[RPBE] aluminum arsenide (AlAs), (110) surface, film 10.1 angstroms in thickness: conduction band minimum below the vacuum level = 4.3 eV [measured: AlAs (zincblende, F-43m): electron affinity 3.5 eV (298 K)]
[PBE+D3(BJ)] monoclinic SnTaS4 (#10) (remark: without LO-TO splitting): highest phonon wavenumber at q = 0 (without LO–TO splitting) = 343 cm⁻¹
[PET-OMat-S (machine-learned potential)] Zr4Co4Bi3Sb (P-43m): VRH shear modulus G = 72.26 GPa, Hill Young's modulus EH = 179.7 GPa, maximum zone-centre vibrational frequency of the computational cell = 235.8 cm⁻¹, ZrCoBi–ZrCoSb mixing energy (F-43m endmembers as reference) = 3.637 meV atom⁻¹, νH = 0.244, speed of sound (longitudinal, polycrystalline) = 4.758 km/s
[PBEsol] orthorhombic Ga5P2As3 (#44) (remark: without LO-TO splitting): highest phonon wavenumber at q = 0 (without LO–TO splitting) = 364 cm⁻¹
[MACE-MPA-0 (machine-learned potential)] rhombohedral Bi7PdPt3Sb (#146): E_form = -0.3 eV atom⁻¹
[PBEsol] CdZn3S2Se2 (Cm), neutral Se interstitial, under +2.4% of biaxial strain in the (11-20) plane (on the ordered crystal's own axes), 32-atom cell, from the pure elements: E_form = 1.7 eV
[PBE] wurtzite mercuric telluride: theoretical bandgap energy = 0.0 eV [measured: HgTe (F-43m): band gap 0 eV (a semimetal, at an unstated temperature)]
[PBEsol] Ga6P3SbAs2 (Pm): speed of sound (longitudinal, polycrystalline) = 5.199 km/s, transverse acoustic velocity vT in polycrystalline form = 3.028 km/s, ΘD (elastic) = 355.8 K
[r2SCAN] orthorhombic lead tetrafluorostannate (PbSnF4) (#20), Sb_{Sn}, on 1 of 4 sublattice sites: largest atomic spin magnetic moment = 0.261 μ_B
[optB86b-vdW] monoclinic HfGeSi4N8 (#6) (remark: doubtful): hole effective mass (harmonic mean over directions) = 3.027 m0
[LDA] scheelite-type PWO (#88): a-axis length = 5.401 Å, c lattice constant = 11.63 Å, mass density = 8.909 g/cm³, mean nearest-neighbor separation = 1.917 Å, minimum nearest-neighbour distance = 1.792 Å [measured: a = 5.463, c = 12.055 Å (stolzite), density 8.46 g/cm³ (given as specific gravity)]
[r2SCAN] Na2MgMn3O8 (R-3m): largest atomic spin magnetic moment = 2.605 μ_B
[PBE] cubic InFe3C (#221): density of states within about 0.4 eV of the Fermi energy = 0.943 states/eV per atom, spin polarisation in the vicinity of the Fermi level = -27.98 %, largest atomic spin magnetic moment = 1.323 μ_B
[HSE06@PBE] Na2TeO3 (Pma2), (100) surface, 21.2 Å film: theoretical bandgap energy = 3.7 eV
[PBE] monoclinic AlGaO3: theoretical minimum vertical band gap = 3.486 eV [measured: AlGaO3 (alloy, R-3c): band gap 6.45 eV (film, XPS energy-loss onset)]
[MACE-MPA-0 (machine-learned potential)] tetragonal Al5As2Sb3 (#119), Sb_{i} (q = 0), 30-atom cell, chemical potentials of the pure elements: E_form = 2.8 eV
[PBEsol] InAs, (110) film, about 9 Å thick: a-axis length = 4.307 Å, unit-cell parameter b = 6.091 Å, mean nearest-neighbor separation = 2.620 Å, thickness d from the bottommost to the topmost atom = 7.025 Å
[PBEsol] monoclinic Ni2GeSi (001) (#4), film 13.8 angstroms in thickness: mean nearest-neighbor separation = 2.307 Å, vertical distance between the film's topmost and bottommost nuclei = 13.11 Å, minimum nearest-neighbour distance = 2.184 Å
[PBEsol] HfTiSi2 (P21/m), (010) surface, 5.6 Å film: density of states within about 0.2 eV of the Fermi energy = 0.516 states/eV per atom
[RPBE] NbN (Fm-3m): theoretical bandgap energy = 0.0 eV [measured: band gap 0 eV (δ, cubic, a metal, no gap)]
[PBE+D3(BJ)] trigonal SnHfS3Se (#156), Se_{i} (q = 0), 24 atoms/cell: maximum host-atom displacement Δr_max = 3.232 Å
[PET-OMat-S (machine-learned potential)] hexagonal diamond silicon, Li_{i} (q = 0), 48-atom cell, chemical potentials of the pure elements: E_form = 0.0 eV
[PBE] TiSnSSe3 (Pm), sheet, 1 layer: density of states within about 0.2 eV of the Fermi energy = 0.206 states/eV per atom
[PBEsol] FeCo3 (P4/mmm), neutral Co-on-Fe antisite, 32-atom cell: density of states within about 0.4 eV of the Fermi energy = 1.151 states/eV per atom, spin polarisation in the vicinity of the Fermi level = -44.24 %, total spin moment ms of the cell = 57.33 μ_B, largest atomic spin magnetic moment = 2.482 μ_B
[r2SCAN] orthorhombic Nb5Hf3C7N (#38): E_form = -1.0 eV atom⁻¹
[PBEsol] tetragonal Cd2SSe (#115): VRH shear modulus G = 16.39 GPa, Hill Young's modulus EH = 44.86 GPa, stiffness matrix element C11 = 84.42 GPa, stiffness matrix element C12 = 35.79 GPa, stiffness matrix element C13 = 50.63 GPa, stiffness matrix element C33 = 69.07 GPa
[HSE03] orthorhombic Ga2PSb (110) (#31), film 10.7 angstroms in thickness: ionisation energy = 5.1 eV
[rVV10] dicalcium nitride (Ca2N), slab cut parallel to the (11-20) plane, about 9 Å thick, with magnesium in place of the outermost calcium: workfunction = 3.5 eV
[HSE06] trigonal MoWS3Se (#156), Bi_{S} (site 2 of 3), 3.7% Bi doping (remark: doubtful: the k-mesh, or the interpolation on it, may be too coarse): total spin moment ms of the cell = 1 μ_B, largest atomic spin magnetic moment = 0.204 μ_B
[LDA] GaIn2P2As (P3m1), neutral In vacancy (next to 4 P), 24-atom cell, from the pure elements (remark: doubtful): E_form = 3.8 eV
[HSEsol] BaSrZn2O2S2 (Amm2), (010) surface, 7.7 Å film: ionisation energy = 5.3 eV
[PBE] α-PdBi2 (#12): density of states within about 0.2 eV of the Fermi energy = 0.366 states/eV per atom